Simulation summary

Task: estimate the WC result for marcasite-type OsP2.
Answer: mean electron mass 0.75 m_e

Task: estimate the GGA-PBEsol result for B1 NaBr (+3% biaxial strain parallel to (111)) (remark: without LO-TO splitting).
Answer: top optical phonon 131 cm-1
In the lab, NaBr (Fm-3m) shows a highest zone-centre phonon of 135 cm⁻¹ (film, far-infrared transmission).

Q: What does GGA-PBEsol give for rhombohedral Be1 Hg1 S2 in R3m?
A: The lowest optical phonon at the zone centre (negative if imaginary) is 54.30 cm⁻¹.

Q: What does GW (G0W0 from PBE) give for Se1 Zn1 (+2% biaxial strain parallel to (111))?
A: The calculated smallest direct gap is 2.114 eV.
In experiments on unstrained Se1 Zn1 (F-43m), the band gap is 2.67 eV (300 K, direct).

Task: estimate the r²SCAN result for TaAgCuAl in P4mm.
Answer: volume 15.2 Å³/atom

Q: What does HSE06@PBE give for SiGe in P-6m2?
A: The calculated band gap is 0.89 eV.
In the lab, Si0.5Ge0.5 (alloy, amorphous) shows an optical gap of 1.43 eV (film, hydrogenated a-Si,Ge:H, about 50 at.% Ge, magnetron sputtered, Tauc plot).

Q: What does GGA-PBE give for B1 HfC?
A: The energy of formation is -1.01 eV/atom.
As measured, it has a formation enthalpy of -209.7 kJ/mol (fcc).

Q: What does r²SCAN give for B2 MgY ([110] axis strained by +2.4%, remaining dimensions unchanged) (remark: without LO-TO splitting)?
A: The top optical phonon is 231 cm-1.

Task: estimate the r²SCAN result for hexagonal ZnTe in P63mc (at 6 GPa).
Answer: hole mass (harmonic mean over directions) 0.296 m_e
In experiments on ZnTe (zincblende, F-43m) at ambient pressure, the hole mass is 0.65 m_e.

Task: estimate the PBEsol on HSE06 bands + spin-orbit coupling result for rhombohedral In1 Na1 Se2 in R-3m.
Answer: hole mobility at 300 K (in the basal plane) 15.26 cm²/(V s), hole mobility at 300 K (along c) 2.344 cm²/(V s), hole mobility at 300 K (in the strained plane, on average) 15.26 cm²/(V s) and hole mobility at 300 K (normal to the strained plane) 2.344 cm²/(V s)

Q: What does GGA-PBEsol give for tetragonal As2 B1 Ga1 in P-4m2?
A: The density is 5.367 g/cm³, the mean distance to the nearest neighbour is 2.235 Å, the lattice constant a is 3.656 Å, the lattice constant c is 10.66 Å and the mean distance from the B site to its 4 nearest neighbours is 2.153 Å.

Task: estimate the GGA-PBEsol result for In1 N1 (uniaxially strained by +1.2% along [11-20]).
Answer: volume 15.5 Å³/atom
In experiments on unstrained In1 N1 (P63mc), the volume is 15.39 Å³/atom (diffraction).

Task: estimate the GGA-PBEsol result for tetragonal Be1 H2 in P42/mnm.
Answer: density 1.098 g/cm³, mean distance to the nearest neighbour 1.566 Å, lattice constant a 3.807 Å, lattice constant c 2.303 Å and mean distance from the Be site to its 6 nearest neighbours 1.587 Å
In experiments on Be1 H2 (amorphous), the density is 0.65 g/cm³ (298 K).

Q: What does HSE06@PBE give for NaCl-type RbBr?
A: The calculated band gap is 5.47 eV.
When RbBr (Fm-3m) is measured, the band gap is 7.4 eV (rocksalt).

Task: estimate the LDA result for Ru2GeSi in Fm-3m.
Answer: density of states within about 0.2 eV of the Fermi level 0.156 states/eV per atom and mean Fermi velocity 8.992 10⁵ m/s

Q: What does GGA-PBEsol give for cubic C1 Zr1 in Fm-3m (lattice parameters set to TaC values)?
A: The density of states within about 0.2 eV of the Fermi level is 0.134 states/eV per atom.

Task: estimate the mBJ result for trigonal Ga1 N3 Sc1 Y1 in P3m1 (-0.75% biaxial strain parallel to (0001)).
Answer: mean electron mass 0.45 m_e

Q: What does PBEsol+D3(BJ) give for cubic Mg3 O4 Sr1 in Pm-3m?
A: The shear modulus (Hill average) is 93.35 GPa, the Young's modulus (Hill average) is 224.4 GPa, the Poisson's ratio (Hill average) is 0.202, the longitudinal speed of sound in a polycrystal is 7.928 km/s, the transverse speed of sound in a polycrystal is 4.845 km/s and the elastic Debye temperature is 701.2 K.

Q: What does rSCAN give for tetragonal Ag1 Cu1 Pt2 in P4/mmm (remark: doubtful: it includes the strain energy of another functional's geometry)?
A: The energy of formation is -0.01 eV/atom.

Task: estimate the HSE06@PBE result for cubic C in Fd-3m (at 10 GPa).
Answer: calculated smallest direct gap 7.020 eV
Measurements on C (Fd-3m) find a smallest direct gap of 7.06 eV (extrapolated to 0 K, by spectroscopic ellipsometry, on type IIa diamond, or 7.14 eV by another analysis of the spectra).

Task: estimate the GGA-PBEsol result for half-Heusler LiAlGe.
Answer: lattice constant a 5.956 Å, density 3.350 g/cm³ and mean distance to the nearest neighbour 2.579 Å
Measurements on LiAlGe (F-43m) find a = 5.977 Å (MgAgAs type).

Task: estimate the GGA-PBEsol result for HfTiGe2Si2 in F222.
Answer: density of states within about 0.2 eV of the Fermi level 0.338 states/eV per atom, Drude plasma energy (mean over directions) 5.261 eV and resistivity times mean free path, ρλ (mean over directions) 12.89 10⁻¹⁶ Ω m²

Q: What does LDA give for tetragonal Ba1 P2 Pd2 in I4/mmm?
A: The elastic constant C33 is 169.8 GPa, the elastic constant C44 is 68.30 GPa, the Poisson's ratio (Hill average) is 0.298, the longitudinal speed of sound in a polycrystal is 4.937 km/s, the transverse speed of sound in a polycrystal is 2.649 km/s and the elastic Debye temperature is 335.8 K.

Q: What does PET-OMAD-S (machine-learned potential) give for cubic Si1 Ta3 in Pm-3n (lattice parameters set to V3Si values) (remark: without LO-TO splitting)?
A: The top optical phonon is 460 cm-1.

Task: estimate the PET-OMat-S (machine-learned potential) result for tetragonal Ti1 W2 in I4/mmm.
Answer: energy of formation -0.05 eV/atom

Task: estimate the GGA-PBEsol result for hexagonal Ga1 Ti2 in P63/mmc.
Answer: density of states within about 0.2 eV of the Fermi level 1.175 states/eV per atom

Q: What does WC give for Na in Im-3m (started as bcc)?
A: The density of states within about 0.4 eV of the Fermi level is 0.456 states/eV per atom.

Q: What does GGA-PBEsol give for w-BN?
A: The bulk modulus is 387 GPa.
Experiment gives it a bulk modulus of 410 GPa (wurtzite).

Q: What does LDA give for NaCl-type ZrP (remark: without LO-TO splitting)?
A: The top optical phonon is 340 cm-1.

Task: estimate the GGA-PBEsol result for cuprite (Cu2O) (+1% biaxial (001) strain at constant perpendicular cell length).
Answer: mean distance to the nearest neighbour 1.845 Å, shortest distance from O to its first shell of neighbours 1.845 Å and longest distance from O to its first shell of neighbours 1.845 Å

Task: estimate the LDA result for InB3P4 in I-42m.
Answer: bulk modulus 135 GPa

Q: What does PET-MAD-S 1.6 (machine-learned potential) give for hexagonal Al2 Rh1 Ti1 in P-6m2?
A: The energy of formation is -0.54 eV/atom.